crystal & space group & system & theory & remark & result & observed \\
\hline
YSc4GaN6 & Cm & +1% biaxial strain in the (100) plane, other dimensions held & PBEsol & - & directionally averaged hole effective mass (harmonic mean) 0.375 m0; strain-induced change in total energy 3.211 meV atom⁻¹; average of the two in-plane principal stresses (tension taken as positive) 4.616 GPa & - \\
Ti & Fm-3m & +3% biaxial strain in the (110) plane & GFN1-xTB (tight binding) & - & strain-induced change in total energy 26.73 meV atom⁻¹; average of the two in-plane principal stresses (tension taken as positive) 7.001 GPa & - \\
C2 Hg1 Ti2 & P4mm, tetragonal & - & r²SCAN & - & density of states N(E) averaged over approximately E$_{F}$ ± 0.2 eV 0.262 states/eV per atom & - \\
ordered AlAs$_{0.875}$Sb$_{0.125}$ & Pmm2, orthorhombic & - & PBE & doubtful & directionally averaged hole effective mass (harmonic mean) 0.258 m0 & - \\
MgZnSe2 & R3m & - & PBEsol & - & lowest q = 0 optical phonon frequency ν$_{opt}$ (minus sign if imaginary) 50.75 1/cm; average high-frequency dielectric constant 6.020; static refractive index n(0) averaged over directions 2.454 & - \\
Cd2 Hg2 S1 Se1 Te2 & Pmm2, orthorhombic & - & PET-OMat-S (machine-learned potential) & - & V/N 32.4 Å³ per atom & - \\
ordered AlP$_{0.25}$Sb$_{0.75}$ & Pmm2, orthorhombic & - & PET-OMAD-S (machine-learned potential) & - & isotropic shear modulus μ (Hill approximation) 29.66 GPa; Young's modulus E in the Hill approximation 75.67 GPa; Poisson's ratio from the Hill-averaged bulk and shear moduli 0.276; estimated Vickers hardness (empirical correlation) 4.478 GPa; longitudinal wave speed c$_{L}$ in a polycrystal 4.937 km s⁻¹; shear sound speed (polycrystalline) 2.747 km s⁻¹ & - \\
ordered Si$_{0.5}$Ge$_{0.5}$ & P3m1, trigonal & (10$\bar{1}$0) in-plane biaxial strain of -1% & Tersoff (force field) & without LO-TO splitting & maximum zone-center phonon frequency (no LO-TO splitting) 516 1/cm & Si0.5Ge0.5 (diamond-type random alloy, Fd-3m): highest zone-centre phonon = 490 cm⁻¹ (film, 300 K, Raman scattering) \\
cubic BaTiO3 & Pm-3m & -3.6% uniaxial strain along [111] & PBEsol & - & V/N 12.3 Å³ per atom & unstrained BaTiO3 (Pm-3m): volume = 12.86 Å³/atom (diffraction) \\
ordered W$_{0.5}$Mo$_{0.5}$ & R$\bar{3}$m, rhombohedral & - & WC & - & density of states N(E) averaged over approximately E$_{F}$ ± 0.2 eV 0.779 states/eV per atom & - \\
Cd1 Hg1 S1 Te1 & P3m1, trigonal & uniaxial [0001] strain of +2.4%, laterally clamped & PBEsol & - & ⟨d$_{NN}$⟩ 2.634 Å; min. Te–1NN distance 2.784 Å; longest Te–X distance (X = first-shell neighbor) 2.854 Å & - \\
B1 Ga1 In1 Sb3 & Cm, monoclinic & +2% uniaxial strain parallel to [010] & MS2 & - & density of states N(E) averaged over approximately E$_{F}$ ± 0.4 eV 0.092 states/eV per atom & - \\
Ba1 O6 Pb1 Ti2 & Amm2, orthorhombic & -0.8% uniaxial strain parallel to [001] & PBEsol & - & conduction-band effective mass 0.73 m0 & - \\
ordered TiSe$_{0.5}$Te$_{1.5}$ & P2$_{1}$/m, monoclinic & - & r2SCAN+D3(BJ) & - & V/N 26.3 Å³ per atom & - \\
Ag2 Al1 Pd1 & F$\bar{4}$3m, cubic & - & PET-MAD-S 1.6 (machine-learned potential) & without LO-TO splitting & maximum zone-center phonon frequency (no LO-TO splitting) 204 1/cm & - \\
CuSnO2 & I4mm & - & PBEsol & - & calculated band gap 0.00 eV & - \\
Ga1 Nb1 S4 & R$\bar{3}$m, rhombohedral & - & PBEsol & - & density of states N(E) averaged over approximately E$_{F}$ ± 0.2 eV 0.406 states/eV per atom & - \\
MoPt2-type VNi$_{2}$ & - & -2% uniaxial strain parallel to [100] & r²SCAN & - & unit cell dimension a 2.453 Å; unit-cell parameter b 3.587 Å; lattice parameter c 7.512 Å; crystal density 8.458 g/cc; ⟨d$_{NN}$⟩ 2.453 Å; min. Ni–1NN distance 2.453 Å & VNi2 (Immm): a = 2.559, b = 3.549, c = 7.641 Å (diffraction, on the paper's own axes) \\
Rh1 Ru3 & Pmm2, orthorhombic & - & PBEsol & - & density of states N(E) averaged over approximately E$_{F}$ ± 0.2 eV 0.929 states/eV per atom & - \\
8H-ZnS & P63mc & - & r²SCAN & - & static dielectric constant κ 8.5 & ZnS (sphalerite, F-43m): static permittivity = 8.3 (at 10^12 Hz) \\
Cd1 Na1 Sb1 & Pnma, orthorhombic & +2.4% biaxial (100) strain at constant perpendicular cell length & SevenNet-0 (machine-learned potential) & - & strain-induced change in total energy 7.163 meV atom⁻¹; average of the two in-plane principal stresses (tension taken as positive) 1.652 GPa & - \\
GeSe & - & sheet, +2% biaxial strain in its plane & PBE & without LO-TO splitting & maximum zone-center phonon frequency (no LO-TO splitting) 236 1/cm & - \\
Co1 Ge2 Si2 W1 & P4/mmm, tetragonal & lattice parameters set to WMoGe$_{2}$Si$_{2}$ values & PBEsol & - & ρλ figure of merit for c-axis transport 22.61 10⁻¹⁶ Ω m² & - \\
ordered CoGa$_{0.5}$Al$_{0.5}$ & P4/mmm, tetragonal & +1% uniaxial strain parallel to [110] & PBE & - & V/N 11.9 Å³ per atom & - \\